Q: What does MEAM (force field) give for Mn₅Co (space group P-62m, no. 189)?
A: The volume is 12.1 Å^3/atom.

Q: What does HSE12s give for Ga4As2BiP (space group I-4) (+1.6% biaxial strain in the (110) plane)?
A: The volume is 24.7 Å^3/atom.

Task: estimate the WC result for Sr₂PtAu (space group P4/mmm, no. 123).
Answer: volume 25.3 Å^3/atom

Q: What does PBEsol give for CO₂ (carbon dioxide) (space group P4₃2₁2, no. 96)?
A: The volume is 7.6 Å^3/atom.
In the lab, CO2 (Pa-3) shows a volume of 14.82 Å³/atom (150 K, diffraction).

Q: What does PBEsol give for SrAuO₂ (space group C2/m, no. 12)?
A: The volume is 15.5 Å^3/atom.

Q: What does PBEsol give for LaZr₅Al₄ (space group P4/mmm, no. 123)?
A: The volume is 20.2 Å^3/atom.

Task: estimate the PET-OMat-S (machine-learned potential) result for Na2PbI4 (space group Cmmm) (-2.4% biaxial strain in the (001) plane).
Answer: volume 39.3 Å^3/atom

Task: estimate the PBEsol result for Ti₂Mo₂C₃ (space group I4/mmm, no. 139).
Answer: volume 11.3 Å^3/atom

Task: estimate the MS-PBEl result for La₂NbAsO₈ (space group I-4m2, no. 119).
Answer: volume 16.1 Å^3/atom

Q: What does PBEsol give for Sr2RuGa (space group R3m) (at 3 GPa)?
A: The volume is 28.5 Å^3/atom.

Q: What does r2SCAN+D3(BJ) give for Cs₂AuBr (space group P4/mmm, no. 123)?
A: The volume is 38.8 Å^3/atom.

Q: What does PET-OMat-S (machine-learned potential) give for Cs₂MoF₅ (space group P4/mmm, no. 123) (ε_biax = -0.75% in the (001) plane) (remark: not the ground state)?
A: The volume is 24.3 Å^3/atom.

Q: What does r2SCAN give for CsCl-type VRu (ε_biax = -3% in the (111) plane)?
A: The volume is 12.9 Å^3/atom.
As measured, unstrained VRu (Pm-3m) has a volume of 13.37 Å³/atom (diffraction).

Q: What does HSE12 give for PtNiCuAl₃ (space group P4mm, no. 99)?
A: The volume is 13.1 Å^3/atom.

Task: estimate the r2SCAN result for In₂CuO₄ (space group P4/ncc, no. 130) (remark: not the ground state).
Answer: volume 12.0 Å^3/atom
Measurements on In2CuO4 (I4/mmm) find a volume of 13.51 Å³/atom (diffraction).

Task: estimate the optPBE-vdW result for RuPtAl₂ (space group P4/mmm, no. 123).
Answer: volume 14.0 Å^3/atom

Task: estimate the PBEsol result for Ta₂HfAsP₂ (space group Amm2, no. 38).
Answer: volume 16.7 Å^3/atom

Q: What does BEEF-vdW give for Ti₆ZnSn (space group Pm-3, no. 200)?
A: The volume is 17.2 Å^3/atom.

Task: estimate the PBEsol result for CaZr₂Ir₂ (space group Fmmm, no. 69).
Answer: volume 21.9 Å^3/atom

Task: estimate the SevenNet-0 (machine-learned potential) result for ordered Ga₀.₂Al₀.₈Sb₀.₆As₀.₄ (space group R3m, no. 160).
Answer: volume 27.5 Å^3/atom

Task: estimate the r2SCAN+SOC result for ordered Hf₀.₅Ti₁.₅N (space group Imma, no. 74).
Answer: volume 13.1 Å^3/atom

Task: estimate the HSE06 result for WTaAl₂ (space group Cmmm, no. 65).
Answer: volume 15.9 Å^3/atom

Task: estimate the PBEsol result for HfAl2 (space group Cmmm).
Answer: volume 17.3 Å^3/atom

Task: estimate the SevenNet-0 (machine-learned potential) result for WMoRu₅Ag (space group Amm2, no. 38).
Answer: volume 15.1 Å^3/atom